DFT results

BaSrZnWO6 (F-43m) by r²SCAN -> shear modulus 68 GPa, Young's modulus 176 GPa
InGa$_3$O$_6$ (Cm, monoclinic) by r2SCAN, averaged at 300 K, over all directions -> mean hole mass 4.08 mₑ
Sm$_3$AuO$_6$ (P$\bar{1}$, triclinic) by r2SCANh (remark: 4f moments left out) -> magnetic moment 0.00 μB/atom
BaMnF$_5$ (P2$_1$2$_1$2$_1$, orthorhombic) by r2SCAN+rVV10 -> bulk modulus 57 GPa
Sr3Ni6As4P2 (Immm), (011) surface by r²SCAN -> adsorption energy of whole NH3 in r2SCAN -0.75 eV
Sr2SnSe3F2 (Pnma) by r²SCAN -> magnetic moment 0.00 μB/atom
Cs$_2$BiSb$_2$ (Fmmm, orthorhombic) by HSE06 with spin-orbit coupling -> excess of the least direct gap over the band gap by HSE06 with spin-orbit coupling 0.00 eV, narrowing of HSE06's band gap by spin-orbit coupling 0.02 eV
AsPO$_4$ (Pnma, orthorhombic) by r2SCAN+rVV10 -> volume 12.4 Å³/atom [measured: volume = 12.71 Å³/atom (diffraction)]
CuGe$_2$As$_3$ (Cc, monoclinic) by PBEsol -> shear modulus 37 GPa, Young's modulus 95 GPa
(0 0 1)-oriented WAl surface (P4/nmm, tetragonal) by RPBE -> adsorption energy of CO by RPBE -0.982 eV
Sr$_2$GeTe$_2$S$_2$ (P2$_1$/m, monoclinic) by r2SCAN+rVV10 -> volume 28.7 Å³/atom
bismuth diselenide (BiSe$_2$) (C2/m, monoclinic) by HSE06 -> computed least direct gap 1.32 eV
CsAgCO$_3$ (Ibca, orthorhombic) by r2SCAN+rVV10 (remark: no self-trapped carrier was found) -> hole self-trapping energy 0.00 eV
RhBe (Pm-3m) by r²SCAN -> shear modulus 113 GPa, Young's modulus 291 GPa
(2 1 0)-oriented Cu$_2$B$_2$SeS$_3$ surface (C2, monoclinic) by r²SCAN -> surface energy 0.44 J/m2
Co4Al3Ge (R-3m), (11-20) surface by r²SCAN -> adsorption energy of C by r2SCAN 2.274 eV, adsorption energy of CH3 by r2SCAN 0.66 eV, adsorption energy of C less that of CH3 by r2SCAN 1.61 eV
chalcopyrite MgGeSb$_2$, Cr$_\text{Ge}$ by the study of a defect (r2SCAN+rVV10, against HSE06's band edges) -> defect's formation energy in mid-gap, under the growth that favours it 1.33 eV
bismuth oxyselenide (Bi$_2$O$_2$Se) (I4/mmm, tetragonal) by HSE06 -> computed band gap 1.14 eV
AcGaO3 (Pm-3m) by HSE06 -> complexity factor of the electrons in HSE06 1, electron mass in HSE06, in the lightest direction 0.28 mₑ, electron mass in HSE06, in the heaviest direction 0.28 mₑ, least vertical distance from the electrons' band to the next, near its edge, in HSE06 0.40 eV, assured complexity factor of the electrons in HSE06 1, assured density-of-states mass of the electrons in HSE06 0.28 mₑ
Nb$_4$InAlC$_2$ (P$\bar{6}$m2, hexagonal) by r²SCAN -> bulk modulus 176 GPa
Cu2MoO4 (P-1) by DD-r2SCANH with spin-orbit coupling -> computed band gap 1.65 eV
(0 0 1)-oriented Al$_3$AsTe$_3$ surface (Cm, monoclinic) by r2SCAN+rVV10 -> surface energy 0.49 J/m2
PtCrSbO$_6$ (P4$_2$nm, tetragonal) by HSE06 -> magnetic moment 0.00 μB/atom
samarium orthoniobate (SmNbO$_4$) (C2/c, monoclinic) by HSE06 (remark: 4f moments left out) -> magnetic moment 0.00 μB/atom
Hf2AuN (P63/mmc), B_i by r²SCAN -> binding energy of one added B atom 0.42 eV, volume that one added B atom takes up 1.3 Å³, change of the cell's net moment with one B atom added 0.00 μB
GaAl$_3$N$_4$ (Pm, monoclinic) by HSE06 -> computed least direct gap 4.93 eV [measured: Al0.75Ga0.25N (alloy, wurtzite, P63mc): band gap = 5.25 eV (film, 300 K, deep-UV photoluminescence)]
magnesium metasilicate (MgSiO$_3$) (Pbcn, orthorhombic), F$_\text{i}$ by r2SCAN, against HSE06's band edges -> defect's acceptor level, above the valence-band top 2.11 eV, defect's deepest level, from the nearer band edge 2.11 eV
Rb$_2$Ca$_6$Si$_4$O$_{15}$ (P2/c, monoclinic) by HSE06 -> computed band gap 6.65 eV
Sc5HfN4 (C2/m) by r²SCAN -> bulk modulus 152 GPa
lutetium dodecaboride (LuB$_{12}$) (Fm$\bar{3}$m, cubic), (1 1 0) surface plane by r2SCAN+rVV10 -> surface energy 2.93 J/m2
Mn$_2$Ni$_2$GeSi (Pmn2$_1$, orthorhombic) by r²SCAN -> formation energy -0.42 eV/atom
EuAl$_2$Se$_4$ (Cccm, orthorhombic) by r²SCAN -> volume 26.5 Å³/atom